Cs4Rb4ZnHgBi4 [C2/m], at 1 GPa | GGA-PBEsol | volume 48.0 Å³/atom
VMnAl2 [P4/mmm], +1.5% biaxial strain in the (001) plane | GGA-PBEsol | volume 13.4 Å³/atom
Cd6Au [R-3] | HSE12s | volume 21.3 Å³/atom
Rh4Ni3PtGe4 [P-43m], at 12 GPa | r²SCAN | volume 14.0 Å³/atom
Sc2S2Te [Immm], +3% biaxial strain in the (001) plane | PET-MAD-S 1.6 (machine-learned potential) | volume 26.4 Å³/atom
Sc3Cu2Zn [P4/mmm] | WC | volume 16.7 Å³/atom
MgZrIrAl [F-43m] | MACE-MPA-0 (machine-learned potential) | volume 16.9 Å³/atom
BSc3Al3Sb7 [R3m] | r²SCAN | volume 30.4 Å³/atom
Ga4NAs2P [R3m] | r²SCAN | volume 19.2 Å³/atom
Mo2WPt6Cu3 [Cmmm] | r²SCAN | volume 14.3 Å³/atom
In2O3 [C2/m], -3% biaxial strain in the (001) plane | r²SCAN | volume 11.9 Å³/atom [experiment: unstrained In2O3 (R-3c): volume = 12.61 Å³/atom (diffraction)]
rhombohedral P | PBEsol+D3(BJ) | volume 13.9 Å³/atom [experiment: P (Cmce): volume = 19.03 Å³/atom (293 K, diffraction)]